Simulation summary

1. trigonal ordered Cd0.5Zn0.5S [P3m1, No. 156], -4.5% biaxial strain in the (0001) plane: DFT (r2SCAN) (remark: without LO-TO splitting) highest phonon wavenumber at q = 0 (without LO–TO splitting) 365 cm^-1
2. NaSr2OsS6 [Fm-3m]: SevenNet-l3i5 (machine-learned potential) (remark: without LO-TO splitting) highest phonon wavenumber at q = 0 (without LO–TO splitting) 408 cm^-1
3. ZrTi3O8 [P2], at 15 GPa: DFT-PBEsol (remark: without LO-TO splitting) highest phonon wavenumber at q = 0 (without LO–TO splitting) 812 cm^-1
4. rhombohedral ordered In0.5Al0.5P0.5As0.5 [R3m, No. 160]: DFT-PBEsol (remark: without LO-TO splitting) highest phonon wavenumber at q = 0 (without LO–TO splitting) 377 cm^-1
5. rhombohedral MoReCu2O6 [R-3, No. 148]: MACE-MPA-0 (machine-learned potential) (remark: without LO-TO splitting) highest phonon wavenumber at q = 0 (without LO–TO splitting) 596 cm^-1
6. rhombohedral Sb [R-3m], +1.2% biaxial strain in the (0001) plane: PET-OMat-S (machine-learned potential) (remark: without LO-TO splitting) highest phonon wavenumber at q = 0 (without LO–TO splitting) 147 cm^-1 [observed: unstrained Sb (rhombohedral beta-antimony, R-3m): highest zone-centre phonon = 150.1 cm⁻¹ (Raman microscopy)]
7. NiAs-type scandium monotelluride, +1% biaxial strain in the (0001) plane: DFT-PBEsol (remark: without LO-TO splitting) highest phonon wavenumber at q = 0 (without LO–TO splitting) 225 cm^-1
8. hexagonal close-packed rhodium metal, at 1.5 GPa: DFT (r2SCAN) (remark: without LO-TO splitting) highest phonon wavenumber at q = 0 (without LO–TO splitting) 249 cm^-1
9. cubic Ru3NiSi8 [Pm-3m, No. 221]: MACE-MPA-0 (machine-learned potential) (remark: without LO-TO splitting) highest phonon wavenumber at q = 0 (without LO–TO splitting) 350 cm^-1
10. monoclinic ordered In0.25Al0.25Ga0.5Sb [Cm, No. 8]: MACE-MPA-0 (machine-learned potential) (remark: without LO-TO splitting) highest phonon wavenumber at q = 0 (without LO–TO splitting) 286 cm^-1
11. tetragonal Ti2PbSrO6 [I4mm, No. 107], on the lattice of BaSrTi2O6: DFT-PBE (remark: without LO-TO splitting) highest phonon wavenumber at q = 0 (without LO–TO splitting) 782 cm^-1
12. MgCo3O4 [Pm]: SevenNet-l3i5 (machine-learned potential) (remark: without LO-TO splitting) highest phonon wavenumber at q = 0 (without LO–TO splitting) 482 cm^-1
13. hexagonal SnMgLi2Y2 [P-6m2, No. 187]: PET-OMat-S (machine-learned potential) (remark: without LO-TO splitting) highest phonon wavenumber at q = 0 (without LO–TO splitting) 365 cm^-1
14. Cu2AgSn2 [P3m1]: SevenNet-l3i5 (machine-learned potential) (remark: without LO-TO splitting) highest phonon wavenumber at q = 0 (without LO–TO splitting) 157 cm^-1
15. trigonal Sc2BN3 [P-3m1, No. 164]: DFT (LDA) (remark: without LO-TO splitting) highest phonon wavenumber at q = 0 (without LO–TO splitting) 754 cm^-1
16. monoclinic Zr3GeO8 [C2/m, No. 12]: MACE-MPA-0+D3(BJ) (machine-learned potential) (remark: without LO-TO splitting) highest phonon wavenumber at q = 0 (without LO–TO splitting) 754 cm^-1